Calculations on Ni₄CuAgPb₂ (space group P2₁/m) (2 + 2 superlattice) with r²SCAN yield a volume of 14.5 Å³ per atom.
Calculations on zinc-blende HgSe (space group F-43m) with CHGNet 0.3.0 (machine-learned potential) yield a volume of 30.9 Å³ per atom. In experiments on it, the volume is 27.98 Å³/atom (diffraction).